Simulation summary

wurtzite gallium arsenide (P6₃mc)
functional: HSE06@PBE
computed direct gap Eg,dir: 1.155 eV
expt.: GaAs (zincblende, F-43m): band gap 1.43 eV

CdZnSeTe (R3m), (11-20) surface, 6.6 Å film
functional: WC
computed direct gap Eg,dir: 1.709 eV

rhombohedral germanium monosulfide (GeS) (R3m), (112̄0) facet, 15.0 Å slab
functional: HSEsol
remark: doubtful: the cells may differ in a second way, such as a distortion that only some of them made, so their differences needn't come from the stated change
computed direct gap Eg,dir: 1.120 eV
expt.: bulk GeS (Pnma): smallest direct gap 1.59 eV (single crystal, 295 K, photoreflectance)

α-cristobalite-like carbon dioxide, (001) facet, 9.9 Å slab
functional: PBE
computed direct gap Eg,dir: 5.730 eV

orthorhombic MoSeTe (Pmma)
functional: HSE06@PBE
computed direct gap Eg,dir: 1.249 eV

α-HAlO₂, (010) facet, 4.3 Å slab
functional: r2SCAN
computed direct gap Eg,dir: 4.604 eV

rhombohedral InGaSeTe (R3m)
functional: HSE06
remark: doubtful: the step to a band edge, which was taken from another method's bands, may not hold here
computed direct gap Eg,dir: 0.463 eV

tetragonal GeSiO₄ (I4₁md), (110) facet, 4.4 Å slab
functional: HSE06@PBE
computed direct gap Eg,dir: 4.821 eV